AlGaTe3 (Cc) by HSE12s (remark: without LO-TO splitting) → highest optical phonon frequency at Γ 346 1/cm
monoclinic Ge<sub>2</sub>STe<sub>2</sub>Se (Cm) by r2SCAN+D3(BJ) → formation energy from the elements -0.2 eV per atom
rhombohedral La<sub>2</sub>Sc<sub>2</sub>AlN<sub>5</sub> (R3m) by r²SCAN → mean atomic volume 13 Å³ per atom
orthorhombic LaIr (Cmcm) by GGA-PBEsol → mean atomic volume 23 Å³ per atom
monoclinic NaIn<sub>2</sub>GaCl<sub>4</sub> (P2/m) by GGA-PBEsol → B<sub>0</sub> 24 GPa
Na2InPS4 (I-42m) by r2SCAN+SOC → mean atomic volume 25 Å³ per atom
MgSc2Cu (P4/mmm) by MACE-MPA-0 (machine-learned potential) (remark: without LO-TO splitting) → highest optical phonon frequency at Γ 232 1/cm
rhombohedral MgBiO<sub>3</sub> (R-3), -2% biaxial strain in the (10-10) plane by r²SCAN → calculated smallest direct gap 1.647 eV
monoclinic ordered Cs<sub>0.25</sub>Rb<sub>0.75</sub>Cl<sub>2</sub> (Cm), on the lattice of CsRb3Br8 by HSE → calculated smallest direct gap 3.494 eV
rhombohedral In<sub>7</sub>P<sub>2</sub>As<sub>2</sub>Sb<sub>3</sub> (R3m) by PBE0 → mean atomic volume 30 Å³ per atom
rhombohedral B<sub>3</sub>Al<sub>2</sub>N<sub>3</sub>P<sub>2</sub> (R3m) by HISS → calculated band gap E<sub>g</sub> 0.0 eV
hexagonal PdSn (P6<sub>3</sub>/mmc) by rSCAN → mean atomic volume 20 Å³ per atom [experiment: PdSn (Pnma): volume = 18.74 Å³/atom (diffraction)]
tetragonal BeZnSe<sub>2</sub> (P-4m2) by GGA-PBEsol → mean electronic dielectric constant ε<sub>∞</sub> 6.703, orientationally averaged refractive index in the long-wavelength limit 2.589, n<sub>e</sub> − n<sub>o</sub> 0.019
Cd3Zn2Te5 (R3m), +1.5% uniaxial strain along [11-20] by HSE → lowest optical-branch frequency at the BZ center (negative for an imaginary mode) 23.61 1/cm
tetragonal LaMnSi (P4/nmm) by DFT-LDA → mean density of states in a window of roughly ±0.2 eV centred on E<sub>F</sub> 0.908 states/eV per atom, spin polarization ratio near the Fermi energy -56.29 %, largest local magnetic moment (spin contribution) 1.648 Bohr magnetons [experiment: ordered moment = 3.27 μB (powder, for Mn, 1.4 K, neutron diffraction)]
orthorhombic Cs<sub>2</sub>PdSe<sub>2</sub> (Immm) by HSE → mean atomic volume 33 Å³ per atom